Simulation summary

DFT (PBEsol) gives Al2 B1 In2 P5 in Cm ((010) biaxial strain, ε = -2.4%) a computed smallest direct gap of 0.589 eV.

As measured, VAl3 (I4/mmm) has a formation enthalpy of -111 kJ/mol (at 298 K, by calorimetry). HSE06 hybrid DFT gives D022 VAl3 in I4/mmm a formation energy of -0.38 eV per atom.